Calculated properties

r2SCAN+U predicts that triclinic Fe3MoO6 in P-1 has a volume of 10.7 Å³/atom.
r2SCAN+U predicts that monoclinic La2MnNbO6 in P21/c has a volume of 13.3 Å³/atom.
r²SCAN predicts that tetragonal F8Hg2LaNa in I422 has a volume of 14.7 Å³/atom.
r2SCAN+rVV10 gives monoclinic Br4ClKPd2 in Cc a volume of 28.2 Å³/atom.
PBE+U predicts that monoclinic F6Fe2Pb in C2/c has a volume of 15.8 Å³/atom.
When MnF2 (P42/mnm) is measured, the volume is 13.11 Å³/atom (diffraction). r2SCAN+U gives cubic manganese difluoride in Fd-3m a volume of 32.2 Å³/atom.
r²SCAN gives Al(OH)F2 in P1 a volume of 8.8 Å³/atom.
r²SCAN predicts that PaBeGa in P63/mmc has a volume of 18.0 Å³/atom.
r²SCAN predicts that monoclinic ClP6Tl in Cc has a volume of 23.9 Å³/atom.
In experiments on AlO2Tl (R-3m), the volume is 14.90 Å³/atom (diffraction). r²SCAN gives rhombohedral AlO2Tl in R32 a volume of 14.8 Å³/atom.
Experiment gives AsLiSe2 (Cc) a volume of 21.74 Å³/atom (100 K, diffraction). r²SCAN predicts that beta-AsLiSe2 has a volume of 22.8 Å³/atom.
GGA-PBE predicts that monoclinic NiTe4Ti2 in C2/m has a volume of 23.0 Å³/atom.
r2SCAN+rVV10 predicts that Be11CP6 in P1 has a volume of 12.0 Å³/atom.
r²SCAN gives orthorhombic CaFeN2Na in P212121 a volume of 13.7 Å³/atom.
r2SCAN+rVV10 predicts that tetragonal I6LaTh in I4/m has a volume of 39.4 Å³/atom.
r²SCAN predicts that hexagonal NaPbY in P63/mmc has a volume of 27.6 Å³/atom.
r²SCAN gives Fe5Co2Si in Fm-3m a volume of 11.3 Å³/atom.
r²SCAN gives triclinic S2Se2SnTl4 in P-1 a volume of 31.3 Å³/atom.
r²SCAN gives tetragonal Ge2LaRh2 in P4/nmm a volume of 18.6 Å³/atom.
r2SCAN+U gives rhombohedral calcium ferrite in R3m a volume of 12.1 Å³/atom.
HSE gives monoclinic B2NaO6Ta in P21 a volume of 13.4 Å³/atom.
r2SCAN+rVV10 predicts that ThSbTe in I4/mmm has a volume of 29.8 Å³/atom.
r2SCAN+rVV10 predicts that CoFe2Se4 in I-42m has a volume of 22.5 Å³/atom.
r²SCAN predicts that tetragonal AuKNa4 in I4/mcm has a volume of 39.2 Å³/atom.